DFT results

TiNbSi2 [Immm], (010) surface, 4.5 Å film
functional: rev-vdW-DF2
N(E) within ~0.2 eV of E_F: 0.587 states/eV per atom

orthorhombic ZnBaF₄(010) slab [Cmc2₁, orthorhombic], 21.8 Å thick film
functional: r²SCAN
mean nearest-neighbour distance: 2.101 angstrom
geometric slab thickness excluding atomic radii: 20.07 angstrom
separation of the closest pair of atoms: 1.939 angstrom

rhombohedral CrTiCl₆ [R3, rhombohedral], 2D sheet, 2-layer
functional: DFT-LDA
work function Φ: 5.43 eV

VSSe [P63mc]
functional: PBE+D3(BJ)
length of lattice vector a: 3.207 angstrom
c: 11.83 angstrom
calculated density: 5.105 g/cm³
mean nearest-neighbour distance: 2.377 angstrom
average layer spacing d_avg: 5.914 angstrom

wurtzite CdTe [P63mc], (11-20) surface, 4.6 Å film
functional: HSE
E_vac − E_CBM: 2.97 eV
measured: CdTe (cubic, F-43m): electron affinity = 4.28 eV

monoclinic ordered In₀.₃₇₅Ga₀.₆₂₅Se [Cm, monoclinic], 2D sheet, 1L nanosheet
functional: PBE+D3(BJ)
calculated smallest direct gap: 1.756 eV

monoclinic ordered WS₀.₅SeTe₀.₅ [Cm, monoclinic], 2D sheet, 2-layer
functional: r2SCAN+D3(BJ)
remark: doubtful
E_vac − E_CBM: 3.37 eV

rhombohedral NbNaO₃ [R3c, rhombohedral]
functional: PET-MAD-S 1.6 (machine-learned potential)
volume per atom: 11.9 Å³ per atom
measured: volume = 11.93 Å³/atom (84 K, diffraction)

orthorhombic HfO₂(100) slab [Pca2₁, orthorhombic], 7.9 Å thick film
functional: HSE03
remark: doubtful: the cells may differ in a second way, such as a distortion that only some of them made, so their differences needn't come from the stated change
calculated energy gap: 5.29 eV
measured: bulk HfO2 (amorphous): band gap = 5.7 eV (electron energy loss spectroscopy)

rhombohedral RuSc₂LaO₆ [R3, rhombohedral], Sn_Ru, 1/4 substitution
functional: r²SCAN
remark: doubtful: it includes the strain energy of another functional's geometry
energy of substitution: -2.78 eV

MgSiN₂, slab model of the (110) surface, about 10 Å thick, orientation given in the ordered crystal's axes, with mercury in place of the outermost magnesium
functional: GGA-PBEsol
mean nearest-neighbour distance: 1.789 angstrom
vertical distance between the top and bottom atoms: 8.989 angstrom
nearest-neighbour separation between a substitutional atom and the host film: 2.032 angstrom

Ni2In3 [P-3m1], (0001) surface, 21.1 Å film
functional: MACE-MPA-0 (machine-learned potential)
surface energy σ: 0.89 J m-2

layered hexagonal AlN(101̄0) slab [P6₃/mmc, hexagonal], 17.2 Å thick film
functional: GGA-PBEsol
surface energy σ: 1.99 J m-2

rhombohedral TaSSe [R3m, rhombohedral], 2D sheet, 4-layer
functional: PBE+D3(BJ)
mean nearest-neighbour distance: 2.511 angstrom
vertical distance between the top and bottom atoms: 21.68 angstrom
average layer spacing d_avg: 6.141 angstrom

trigonal ordered Si₁.₅Sn₀.₅C [P3m1, trigonal]
functional: GGA-PBE
volume per atom: 16.0 Å³ per atom

B2 GaNi, Li_Ni, 1/16 substitution
functional: GGA-PBE
length of lattice vector a: 2.924 angstrom
doped-site bond distance d_avg, averaged over the 8 nearest neighbours: 2.569 angstrom
lattice volume change on a per-atom basis: 0.551 %

tetragonal InPr₂Ge₂ [P4/mbm, tetragonal]
functional: GGA-PBEsol
max. atomic spin moment m_s: 2.014 Bohr magnetons

hexagonal TaMoTe₄ [P6̄m2, hexagonal], Mo_Ta⁰, supercell size: 24 atoms
functional: rev-vdW-DF2
mean outward NN displacement Δr around the defect: -0.046 angstrom

rhombohedral CsBrF₆ [R3̄, rhombohedral]
functional: GGA-PBEsol
volume per atom: 18.4 Å³ per atom
measured: volume = 17.48 Å³/atom (diffraction)

VO₂, slab model of the (100) surface, ~9 Å thick, outermost O replaced by Se
functional: GGA-PBE
magnetization M: 0.36 μB per atom

trigonal Ce₂O₃(0001) slab [P3̄m1, trigonal], 17.8 Å thick film
functional: GGA-PBEsol
magnetization M: 0.40 μB per atom

Ti3Nb3Bi2 [R32]
functional: r²SCAN
N(E) within ~0.2 eV of E_F: 1.219 states/eV per atom

monoclinic Al₂Ga₅As₇ [Cm, monoclinic], Zn_Ga (site 2 of 5), 1/15 substitution
functional: GGA-PBEsol
length of lattice vector a: 6.964 angstrom
b: 4.019 angstrom
c: 23.04 angstrom
doped-site bond distance d_avg, averaged over the 4 nearest neighbours: 2.429 angstrom
lattice volume change on a per-atom basis: -0.278 %

cubic CuNi(110) slab [Pm3̄m, cubic], 10.0 Å thick film
functional: GGA-PBE
work function Φ: 4.93 eV

alpha-cristobalite GeO₂(001) slab, 10.8 Å thick film
functional: GGA-PBE
E_vac − E_CBM: 5.82 eV

gray As, Te_As, 1/32 substitution
functional: GGA-PBEsol
calculated energy separation between the highest filled and lowest empty states: 0.000 eV

marcasite FeS₂, Hᵢ⁰, supercell size: 24 atoms
functional: GGA-PBE
displacement d_max of the most displaced host atom: 0.089 angstrom

LiAlO2 [P41212], (001) surface, 14.1 Å film
functional: GGA-PBEsol
calculated energy gap: 3.87 eV

CuPt-ordered In₀.₅Al₀.₅P(112̄0) slab [R3m, rhombohedral], 4.0 Å thick film
functional: DFT-LDA
E_vac − E_VBM: 5.90 eV

zinc-blende InP
functional: GGA-PBE
calculated energy gap: 0.47 eV
measured: band gap = 1.35 eV (cubic (-43m))

MgZnSnSiO6 [R3]
functional: PBE+D3(BJ)
remark: doubtful: it includes the strain energy of another functional's geometry
formation energy per atom: -2.15 eV/atom

rhombohedral TaScC₂(112̄0) slab [R3̄m, rhombohedral], 6.3 Å thick film
functional: r2SCAN+SOC
remark: doubtful
N(E) within ~0.2 eV of E_F: 0.147 states/eV per atom